Within PET-OMat-S (machine-learned potential), InGa4Al3Sb8 in Pm is found to have a B0 of 44 GPa.
The (010) surface of B4N3P in Cm (5.2 Å film) was studied in PBEsol, where its EA equals 4.28 eV.
A (100)-oriented surface of β-MnO2 in P4_2/mnm (4.5 Å film) was studied in PBE (remark: not the ground state), where its average distance from each atom to its closest neighbor equals 1.820 angstrom, its slab thickness between the outermost nuclei equals 3.941 angstrom and its shortest interatomic distance d_min equals 1.820 angstrom.
Within MS2, BaSr2Ti3O9 in P-3m1 is found to have a computed widest band gap in the vicinity of the Fermi level of 2.181 eV and a computed energy gap between occupied and unoccupied states of 2.181 eV.
Within r2SCAN, the (001) surface of NiSi in Pmmn (4.7 Å film) (remark: doubtful: it includes the strain energy of another functional's geometry) is found to have a γ_surf of 1.80 J m-2.
Within rSCAN, a (11-20)-oriented surface of AlCu in P-6m2 (9.8 Å film) is found to have an electronic density of states near the Fermi level (within about 0.2 eV) of 0.278 states/eV per atom.
Within r2SCAN+D3(BJ), ordered Ge0.5Sn2.5N4 in F-43m is found to have a computed widest band gap in the vicinity of the Fermi level of 0.799 eV and a computed energy gap between occupied and unoccupied states of 0.799 eV.
Within PBE, a (11-20)-oriented surface of Ga2NAs in P3m1 (5.4 Å film) (remark: doubtful: it includes the strain energy of another functional's geometry) is found to have a γ_surf of 0.36 J m-2.
Within PBE, ordered Hf0.5Ti0.5N in P-6m2 is found to have an electronic density of states near the Fermi level (within about 0.4 eV) of 0.290 states/eV per atom.
A neutral N vacancy defect (Vac_{N}) (site 2 of 8) in ordered Si2.5Ge0.5N4 in Pm (28-atom cell) was studied in rSCAN, where its net spin magnetic moment per cell equals 1 μB and its maximum spin magnetic moment on a single atom equals 0.236 μB.
LaRu3Si2 in P6/mmm was studied in PBE, where its a-axis lattice constant equals 5.689 angstrom and its cell length c equals 3.610 angstrom. In experiments on it, a = 5.676, c = 3.558 Å (powder XRD at room temperature).
A 2D sheet of 1T-SnSSe (1 layer) was studied in PBE+D3(BJ), where its E_f equals -0.35 eV/atom.
Within PBE, B32 LiAl is found to have an a-axis lattice constant of 6.356 angstrom, a crystal density of 1.755 g/cm3, an average distance from each atom to its closest neighbor of 2.752 angstrom and a shortest interatomic distance d_min of 2.752 angstrom. In experiments on it, a = 6.37 Å (δ, cubic) and the density is 1.725 g/cm³ (δ, cubic).
NaCu3TiSe4 in P-43m was studied in PBEsol, where its computed band gap Eg equals 1.38 eV.
A Cu substitutional on Ga (Cu_{Ga}) in V6GaSi in Pm-3 (1 in 4) was studied in PBEsol, where its substitution energy equals 1.10 eV.
Within WC, Hf2Ti6C5 in R-3m is found to have an electronic density of states near the Fermi level (within about 0.4 eV) of 0.491 states/eV per atom.